Simulation summary

| Compound | Space group | Method | Bulk modulus K [GPa] | measured |
|---|---|---|---|---|
| rhombohedral LuIrSe3 | R-3 | DFT-r2SCAN | 92 | - |
| hexagonal GdAl3C3 | P63/mmc | DFT-r2SCAN | 164 | - |
| C15 HfW2 | - | DFT-r2SCAN | 232 | - |
| trigonal Bi2Te3 | P-3m1 | r2SCAN+rVV10 | 28 | Bi2Te3 (alpha, rhombohedral tetradymite, R-3m): bulk modulus 32.5 GPa |
| orthorhombic OsSbAs | Pmn21 | DFT-r2SCAN | 157 | - |
| orthorhombic WNi2B2 | Cmmm | DFT-r2SCAN | 298 | - |
| monoclinic Cr3Si11O16Se9 | C2/m | r2SCAN+rVV10 | 50 | - |
| tetragonal Re2Al | I4/mmm | DFT-r2SCAN | 275 | - |